DFT results

Within r²SCAN, PdCoFe₆ (space group No. 166) is found to have a magnetic moment of 2.4 μB/atom.
Within r²SCAN, Fe₂LiKP₂ (space group No. 99) is found to have a magnetic moment of 0.0 μB/atom.
Within r²SCAN, Bi3SiO7 (space group P63) is found to have a magnetic moment of 0.1 μB/atom.
Nb₂Y₂GeSi (space group No. 99) was studied in r²SCAN, where its magnetic moment equals 0.2 μB/atom.
MnAu6Zn (space group C2/m) was studied in r²SCAN, where its magnetic moment equals 0.0 μB/atom.
Pt₂RhNi₈ (space group No. 12) was studied in r²SCAN, where its magnetic moment equals 0.7 μB/atom.
Within r²SCAN, Y5Co5Ga (space group Cmcm) is found to have a magnetic moment of 0.0 μB/atom.
Within r²SCAN, RhNiLaGe₂ (space group No. 119) is found to have a magnetic moment of 0.2 μB/atom.
Al₄Co₅W (space group No. 123) was studied in r²SCAN, where its magnetic moment equals 0.0 μB/atom.
ZnCuGe₂O₆ (space group No. 15) was studied in r²SCAN, where its magnetic moment equals 0.0 μB/atom.
Within r2SCAN+rVV10, FeMnTe₄ (space group No. 10) is found to have a magnetic moment of 0.9 μB/atom.
LiTi3Cl8 (space group Cm) was studied in r2SCAN+U+rVV10, where its magnetic moment equals 0.0 μB/atom.
Co₈Zr₃Y (space group No. 160) was studied in r²SCAN, where its magnetic moment equals 0.6 μB/atom.
Within r2SCAN+U+rVV10, Rb2NaCrBr6 (space group Fm-3m) is found to have a magnetic moment of 0.0 μB/atom.
TiCaKBr₆ (space group No. 15) was studied in r2SCAN+U+rVV10, where its magnetic moment equals 0.1 μB/atom.
ZnTi₂ZrN (space group No. 123) was studied in r²SCAN, where its magnetic moment equals 0.2 μB/atom.
Within r2SCAN+U, lithium hexafluoroferrate (space group No. 33) is found to have a magnetic moment of 0.5 μB/atom.
Ba2IrO5 (space group Pnma) was studied in r²SCAN, where its magnetic moment equals 0.0 μB/atom.
Ba3Ag2Ge4 (space group C2/m) was studied in r²SCAN, where its magnetic moment equals 0.0 μB/atom.
Within r²SCAN, MoV₂Ta (space group No. 123) is found to have a magnetic moment of 0.0 μB/atom.
V3MnGa (space group C2/m) was studied in r²SCAN, where its magnetic moment equals 0.0 μB/atom.
Within r²SCAN, Ir₂AlBa₅O₁₁ (space group No. 62) is found to have a magnetic moment of 0.0 μB/atom.
Mo₁₀MgAg₆O₃₃ (space group No. 1) was studied in r2SCAN+U, where its magnetic moment equals 0.0 μB/atom.
When FeMn2SbO6 (ilmenite-type, Fe/Sb disordered, R-3) is measured, the saturation moment per atom is 0.435 μB (ceramic, 10 K, SQUID magnetometry). FeMn₂SbO₆ (space group No. 14) was studied in r2SCAN+U, where its magnetic moment equals 0.0 μB/atom.